Calculated properties

Formula & Symmetry & Case & lab value & Functional & Remark & Atomic volume [Å³/atom] \\
\hline
CHf$_2$N$_2$V & P$\bar{3}$m1 & - & - & r2SCAN & doubtful & 10.9 \\
TaW2Si6 & C2/m & - & - & r2SCAN & - & 13.8 \\
AsIn$_7$P$_6$ & R3m & - & - & GFN1-xTB (tight binding) & - & 26.8 \\
LiFe2ZnAs2 & P4mm & +2% uniaxial strain along [001] & - & MACE-MPA-0 (machine-learned potential) & - & 14.5 \\
AgCu$_5$Sn$_2$ & Pm & +3% biaxial strain in the (100) plane & - & PBEsol & - & 15.0 \\
cubic K2SiF6 & Fm-3m & +0.8% uniaxial strain along [001] & unstrained K2SiF6 (Fm-3m): volume = 14.99 Å³/atom (diffraction) & PET-OMat-S (machine-learned potential) & - & 15.7 \\
potassium fluoride & Fm$\bar{3}$m & at 8 GPa & KF (Fm-3m) at ambient pressure: volume = 19.11 Å³/atom (diffraction) & PBE & - & 16.6 \\
BaNb$_3$O$_9$Sr$_2$ & P4/mmm & +0.8% biaxial strain in the (110) plane & - & PBEsol & - & 13.3 \\
Ni4SiGe3 & Pm & +1% biaxial strain in the (001) plane & - & PBE & - & 13.5 \\
Ge3N4 & I-43d & - & - & r2SCAN & - & 11.3 \\
MgZnAl4O8 & Cm & -1.5% biaxial strain in the (001) plane & - & SevenNet-l3i5 (machine-learned potential) & - & 9.9 \\
ScSbSeTe2 & Imm2 & - & - & PBEsol & - & 26.9 \\
ordered Mg$_{0.5}$Cd$_{0.5}$SnO$_3$ & R3 & -1% biaxial strain in the (0001) plane & - & PBE & - & 12.4 \\
AgCuIn & I4mm & +1% uniaxial strain along [001] & - & r2SCAN & - & 16.9 \\
HfPtS$_2$Se$_2$ & P3m1 & +1% uniaxial strain along [1-100] & - & r2SCAN+D3(BJ) & - & 22.4 \\
Li$_2$Nb$_4$O$_{11}$ & C2/m & - & - & PBE+D3(BJ) & - & 13.3 \\
ordered In$_{0.25}$Al$_{0.5}$Ga$_{0.25}$As$_{0.75}$Sb$_{0.25}$ & Cm & Cm order with 46% unlike pairs & - & PET-MAD-S 1.6 (machine-learned potential) & - & 25.8 \\
C$_4$Ta$_3$Zr$_3$ & P3m1 & - & - & PBEsol & - & 14.1 \\
HfWO5 & C2 & - & - & r2SCAN & - & 12.2 \\
AlAsB$_2$P$_2$ & P3m1 & +1.2% uniaxial strain along [0001] & - & PBE+D3 & - & 15.3 \\
CsIKNO$_8$ & I$\bar{4}$m2 & +2.4% uniaxial strain along [110] & - & PET-MAD-S 1.6 (machine-learned potential) & - & 18.5 \\
MnP-type PdSi & Pnma & - & volume = 14.65 Å³/atom (diffraction) & PET-OMAD-S (machine-learned potential) & - & 14.5 \\
C$_3$Ge$_2$ & R$\bar{3}$m & - & - & PET-MAD-S 1.6 (machine-learned potential) & - & 10.8 \\
GaGe$_2$SbTe$_5$ & P3m1 & +1.2% biaxial strain in the (0001) plane & - & rev-vdW-DF2 & - & 28.7 \\
O$_6$SrTi$_2$Zr & P4/mmm & at 4 GPa & - & r2SCAN & - & 11.4 \\
GePdPtSi & Pm & - & - & PBEsol & - & 15.4 \\
double perovskite Ba$_2$MoO$_6$Zn & - & at 4 GPa & - & PET-MAD-S 1.6+D3(BJ) (machine-learned potential) & - & 12.8 \\
GaO$_6$Sc$_3$ & R3 & - & - & LDA & - & 10.8 \\
HfTi2Cr2N5 & R3m & - & - & SevenNet-l3i5 (machine-learned potential) & - & 9.7 \\
Sc2InAlN4 & Cm & at 10 GPa & - & PBE & - & 10.6 \\
fcc titanium & - & - & Ti (P63/mmc): volume = 17.64 Å³/atom (diffraction) & CHGNet 0.3.0 (machine-learned potential) & - & 17.4 \\
Ba$_2$O$_6$PbTi & P4mm & - & - & PBE+U & - & 15.3 \\